DFT results

MgCdSTe [Pmm2], -3% biaxial strain in the (001) plane
functional: revPBE0
calculated band gap: 2.47 eV

beta-Sn [I4_1/amd, #141], +1.5% uniaxial strain along [100], other dimensions held
functional: r2SCAN+rVV10
calculated band gap: 0.00 eV
experimental value: unstrained Sn (I41/amd): band gap = 0 eV (a metal, no gap)

W2Si [I4/mcm, #140]
functional: HSE06
calculated band gap: 0.00 eV

AgCuAl6 [P4/mmm, #123]
functional: HISS+SOC
calculated band gap: 0.00 eV

Hf3NbC2Si2 [P3m1, #156]
functional: HISS
calculated band gap: 0.00 eV

CaScRh2 [P4/mmm, #123], on the lattice of CaYRh2
functional: HSE06
calculated band gap: 0.00 eV

MgGeO3 ilmenite
functional: mBJ
calculated band gap: 6.05 eV
experimental value: MgGeO3 (Pbca): optical gap = 5.68 eV (polycrystal, 295 K, diffuse reflectance)

ordered BeS0.5Se0.5 [P-4m2, #115], +2% biaxial strain in the (100) plane
functional: HSE06
calculated band gap: 3.34 eV

AlB3N4 [P-43m, #215], +1.5% uniaxial strain along [111]
functional: r²SCAN
calculated band gap: 4.10 eV

PbSiGe2 [C2/m, #12], +1% uniaxial strain along [010]
functional: HSE06
calculated band gap: 0.00 eV

B3N2P [Imm2, #44], -1% biaxial strain in the (100) plane
functional: r²SCAN
calculated band gap: 1.09 eV

Sc5InGaN7 [R3m]
functional: HSE06
calculated band gap: 1.76 eV

In4NAs2Bi [P3m1]
functional: PBEsol
calculated band gap: 0.00 eV

CsRb2Cl3 [P-3m1]
functional: r²SCAN
calculated band gap: 5.51 eV

CuBiZrS4 [Imma]
functional: r²SCAN
calculated band gap: 0.43 eV

ZrNbAs [I4/mmm, #139], +1.6% biaxial strain in the (001) plane, other dimensions held
functional: HSE06
calculated band gap: 0.00 eV